We ran SevenNet-l3i5+D3(BJ) (machine-learned potential) on Sr₃Bi₂Se₄Te₂ (R3̄m) and found that its Hill-averaged shear modulus GH is 19.62 GPa, its VRH Young's modulus is 50.91 GPa, its elastic stiffness c11 is 69.30 GPa, its elastic stiffness c12 is 26.05 GPa, its elastic stiffness c13 is 32.54 GPa and its elastic stiffness c33 is 56.67 GPa.

When Ta₂Ir₅Fe (Amm2) is calculated with PET-OMat-S (machine-learned potential), the Hill-averaged shear modulus GH is 149.6 GPa, the VRH Young's modulus is 385.0 GPa, the Poisson's ratio νH in the Hill approximation is 0.287, the vL (polycrystal) is 5.075 km s⁻¹, the polycrystalline transverse sound velocity is 2.774 km s⁻¹ and the Debye characteristic temperature from elastic data is 375.8 K.

When V₆PdSn (P3) is calculated with PET-OMAD-S (machine-learned potential), the Hill-averaged shear modulus GH is 61.86 GPa, the VRH Young's modulus is 166.6 GPa, the elastic stiffness c11 is 257.0 GPa, the elastic stiffness c12 is 133.7 GPa, the elastic stiffness c13 is 150.1 GPa and the elastic stiffness c33 is 251.0 GPa.

We ran SevenNet-l3i5 (machine-learned potential) on ScZnAlSn (Pmmm) and found that its Hill-averaged shear modulus GH is 25.59 GPa, its VRH Young's modulus is 68.14 GPa, its Poisson's ratio νH in the Hill approximation is 0.332, its vL (polycrystal) is 4.265 km s⁻¹, its polycrystalline transverse sound velocity is 2.141 km s⁻¹ and its Debye characteristic temperature from elastic data is 267.7 K.

We ran PET-OMAD-S (machine-learned potential) on Cu₃AgSn₅ (I4̄m2) and found that its Hill-averaged shear modulus GH is 20.82 GPa, its VRH Young's modulus is 57.03 GPa, its elastic stiffness c11 is 99.90 GPa, its elastic stiffness c12 is 64.61 GPa, its elastic stiffness c13 is 53.79 GPa and its elastic stiffness c33 is 111.8 GPa.

When ScMg₃AlO₆ (R3m) is calculated with MACE-MPA-0 (machine-learned potential), the Hill-averaged shear modulus GH is 58.36 GPa, the VRH Young's modulus is 154.3 GPa, the elastic stiffness c11 is 230.5 GPa, the elastic stiffness c12 is 121.5 GPa, the elastic stiffness c13 is 95.00 GPa and the elastic stiffness c33 is 220.6 GPa.

We ran SevenNet-0 (machine-learned potential) on Sr2BiI (Imma) and found that its Hill-averaged shear modulus GH is 11.47 GPa, its VRH Young's modulus is 30.76 GPa, its highest Γ-point phonon frequency of the simulation cell is 124.4 cm-1, its energy relative to the R3̄m ordering is 21.46 meV/atom, its Poisson's ratio νH in the Hill approximation is 0.341 and its vL (polycrystal) is 2.974 km s⁻¹.

We ran DFT-PBEsol on CsNbS2 (P-6m2) and found that its Hill-averaged shear modulus GH is 47.47 GPa, its VRH Young's modulus is 117.8 GPa, its elastic stiffness c11 is 140.0 GPa, its elastic stiffness c12 is 49.75 GPa, its elastic stiffness c13 is 30.67 GPa and its elastic stiffness c33 is 180.4 GPa.

When antifluorite magnesium germanide is calculated with DFT-r2SCAN, the Hill-averaged shear modulus GH is 50.14 GPa, the VRH Young's modulus is 116.1 GPa, the elastic stiffness c11 is 125.2 GPa, the elastic stiffness c12 is 22.27 GPa and the elastic stiffness c44 is 49.26 GPa. When it is measured, the shear modulus is 46.9 GPa (single crystal, isotropic average of measured single-crystal elastic constants), the C11 is 118 GPa (single crystal, 298 K, adiabatic), the C12 is 23 GPa and the C44 is 46.5 GPa.

We ran MACE-MPA-0 (machine-learned potential) on Ba₃Ce₄O₉ (R3) and found that its Hill-averaged shear modulus GH is 32.95 GPa, its VRH Young's modulus is 86.58 GPa, its elastic stiffness c11 is 134.1 GPa, its elastic stiffness c12 is 61.47 GPa, its elastic stiffness c13 is 45.22 GPa and its elastic stiffness c33 is 127.8 GPa.

When Ti₃VO₈ (Pm) is calculated with PET-OMat-S (machine-learned potential), the Hill-averaged shear modulus GH is 26.10 GPa, the VRH Young's modulus is 70.52 GPa, the Poisson's ratio νH in the Hill approximation is 0.351, the vL (polycrystal) is 6.566 km s⁻¹, the polycrystalline transverse sound velocity is 3.144 km s⁻¹ and the Debye characteristic temperature from elastic data is 410.1 K.

We ran DFT-PBEsol on PbSi₈C (R3m) and found that its Hill-averaged shear modulus GH is 34.51 GPa, its VRH Young's modulus is 91.02 GPa, its elastic stiffness c11 is 125.3 GPa, its elastic stiffness c12 is 46.38 GPa, its elastic stiffness c13 is 63.02 GPa and its elastic stiffness c33 is 172.9 GPa.